First-principles data

Formula & Symmetry & System & Theory & Remark & Result & experimental value \\
\hline
Ge4Mo2Si2W & C2/m, no. 12 & (001)-oriented surface, 6.2 Å thin film & SevenNet-l3i5 (machine-learned potential) & - & specific surface energy 1.18 J/m^2 & - \\
brookite TiO2 & Pbca & (010) surface, 4.6 Å film & r2SCAN meta-GGA & - & ionisation energy 8.48 eV & TiO2 (phase not stated): ionisation energy 7.3 eV \\
Ag2AlSbSr & I4mm, no. 107 & - & PET-OMat-S (machine-learned potential) & - & K0 51 GPa & - \\
PdPtSi4 & R-3m, no. 166 & (11-20)-oriented surface, 8.7 Å thin film & DFT (PBE) & - & calculated band gap 0.00 eV & - \\
InN4ScY2 & R-3m, no. 166 & - & DFT (PBE) & - & harmonic mean of the directional hole effective masses 0.561 m0; Voigt–Reuss–Hill shear modulus 100.3 GPa; E_Hill 250.8 GPa; stiffness matrix element C11 326.0 GPa; stiffness matrix element C12 98.71 GPa & - \\
Ba2O6TiZr & Fm-3m, no. 225 & neutral O-site vacancy (VO), periodic cell with 30 atoms & DFT (PBE) & doubtful: the cell isn't fully relaxed & calculated largest Eg near the Fermi energy 1.562 eV; calculated energy of the lowest unoccupied state relative to the highest occupied state 0.000 eV & undoped Ba2O6TiZr (alloy, Pm-3m): band gap 3.3 eV (diffuse reflectance) \\
CrB-type niobium monoboride & - & Se-for-B substitution (SeB), site fraction 1/14 & DFT-LDA & doubtful: it includes the strain energy of another functional's geometry & energy of substitution 3.37 eV & - \\
GeSe2Sn & - & freestanding sheet & r²SCAN+rVV10 & - & ionisation energy 4.92 eV & - \\
GeSiO4 & C2/m & - & SevenNet-0 (machine-learned potential) & - & ΔHf -2.06 eV per atom & - \\
GaSBr & - & sheet & DFT (PBEsol) & - & unit-cell parameter a 3.528 Å; length of lattice vector b 4.993 Å; vertical height h between the lowest and highest atoms 5.584 Å & - \\
HgSTeZn & P3m1, no. 156 & - & DFT (PBE) & - & volume 28.2 Å³ per atom & - \\
zinc-blende GeSi & - & (110)-oriented surface, 11.9 Å thick hydrogen-passivated film & WC & - & ionisation energy 4.49 eV & - \\
Li6Pb2Pt & P-62m, no. 189 & Sn-for-Pb substitution (SnPb), site fraction 1/6 & DFT (PBE) & doubtful & density of electronic states g(E) within roughly 0.4 eV on either side of the Fermi level 0.258 states/eV per atom & - \\
AlInSb2 & P3m1, no. 156 & Sn-for-Sb substitution (SnSb) (site 5 of 6), site fraction 1/18 & DFT-LDA & - & calculated largest Eg near the Fermi energy 0.293 eV; calculated energy of the lowest unoccupied state relative to the highest occupied state 0.000 eV & - \\
Ag3AuCu8Sn4 & Cm, no. 8 & - & r2SCAN meta-GGA & - & unit-cell parameter a 11.36 Å; length of lattice vector b 8.874 Å; c-axis length 5.681 Å & - \\
indium (In) & Cmce, no. 64 & - & DFT-LDA & - & density of electronic states g(E) within roughly 0.2 eV on either side of the Fermi level 0.247 states/eV per atom; mean Fermi speed 7.383 10⁵ m/s & - \\